MgCdZn2O4 in P3m1 / GW (G0W0@PBEsol) / computed E_g 1.26 eV
ditungsten pentoxide in Cmmm, No. 65, (001) biaxial strain, ε = +1% / LDA / computed E_g 0.00 eV
lutetium orthoaluminate in R3c, No. 161, using the InAlO3 cell parameters / HSE06@PBE / computed E_g 6.93 eV
Al3Ga3N4As2 in Amm2, at 20 GPa / r²SCAN / computed E_g 0.00 eV
La2FeAlO6 in I4/m / GGA-PBE (remark: doubtful: the run may have ended in a false, metastable or unconverged electronic or spin state) / computed E_g 0.00 eV
ordered Cd0.25Zn0.75S in P3m1, No. 156 / r²SCAN+D4 / computed E_g 2.15 eV; vs expt.: Cd0.25Zn0.75S (alloy, P63mc): band gap 3.2 eV (film, optical absorption)
Ni1 Pd2 Si6 in I4/mmm, No. 139, using the Co2NiSi6 cell parameters / GGA-PBEsol / computed E_g 0.00 eV
Ge2 N4 Si1 in Cc, No. 9, (001) biaxial strain, ε = -1.5% / PBE0@PBE / computed E_g 5.06 eV
ordered LiTa0.5Nb0.5O3 in R3, No. 146 / vdW-DF-cx / computed E_g 3.52 eV
ZrTaSi2 in Pmmm / AM05 / computed E_g 0.00 eV
carborundum in Cm, No. 8, -0.8% strain applied along the [010] axis / GGA-PBEsol / computed E_g 0.00 eV; vs expt.: unstrained SiC (8H, P63mc): band gap 2.86 eV (indirect, exciton gap)
cubic perovskite potassium tantalum oxide, (001) biaxial strain, ε = -1.6% / PBE0@PBE / computed E_g 4.62 eV; vs expt.: KTaO3 (Pm-3m): band gap 3.5 eV (n-type)
Mn3Ga in Pm-3n, +0.5% uniaxial strain along [111] / r²SCAN / computed E_g 0.00 eV; vs expt.: unstrained Mn3Ga (tetragonal DO22, I4/mmm): band gap 0 eV (a metal, no gap)
Cd1 I1 Mg1 P1 in P3m1, No. 156, (0001) biaxial strain, ε = +1% / PBE+D3(BJ) / computed E_g 0.45 eV
Mo4InSe8 in F-43m / HSEsol / computed E_g 0.00 eV
spinel MgRh2O4 / GGA-PBE / computed E_g 1.16 eV
Mg1 O2 Sn1 in Aem2, No. 39 / HSE06@PBE / computed E_g 1.80 eV
Co2 La3 in R-3, No. 148, using the La3Ir2 cell parameters / r²SCAN / computed E_g 0.00 eV
alpha-beryllium diiodide in Ibam, No. 72 / PBE+D3(BJ) / computed E_g 3.77 eV
RuIr in P-3m1 / GGA-PBE / computed E_g 0.00 eV
yttrium(III) oxide in R3m, No. 160 / HSE / computed E_g 4.59 eV; vs expt.: Y2O3 (Ia-3): band gap 5.6 eV (approximate value)
yttrium hafnate pyrochlore, (001) biaxial strain, ε = -1% / GGA-PBEsol / computed E_g 3.07 eV
Cu1 Sb1 Sr1 in P63/mmc, No. 194, (0001) biaxial strain, ε = +3% / GGA-PBEsol / computed E_g 0.00 eV
Pt1 S1 Se3 Zr1 in Pm, No. 6 / HSE06@PBE / computed E_g 0.55 eV
Ca1 F6 In1 Li1 in P-31c, No. 163 / PBE+D3 / computed E_g 5.48 eV
ZrRu2N3 in I4/mmm / LDA / computed E_g 0.00 eV
ordered CsSnBr1.5I1.5 in Cmmm, No. 65 / HSE06@PBE / computed E_g 0.48 eV; vs expt.: CsSnBr1.5I1.5 (alloy, Pm-3m): band gap 1.56 eV (diffuse reflectance)
Ge2Si in C2/m, +0.5% biaxial strain in the (001) plane / GW (G0W0@PBEsol) / computed E_g 0.83 eV
Ag in Fm-3m, at 12 GPa / GGA-PBE / computed E_g 0.00 eV; vs expt.: Ag (Fm-3m) at ambient pressure: band gap 0 eV (a metal, no gap)
Ga6Sb5As in P3m1 / MS2 / computed E_g 0.00 eV
2H-gallium monosulfide / LDA / computed E_g 1.38 eV; vs expt.: band gap 2.5 eV
CdZnS2 in F-43m / HSE06@PBE / computed E_g 2.28 eV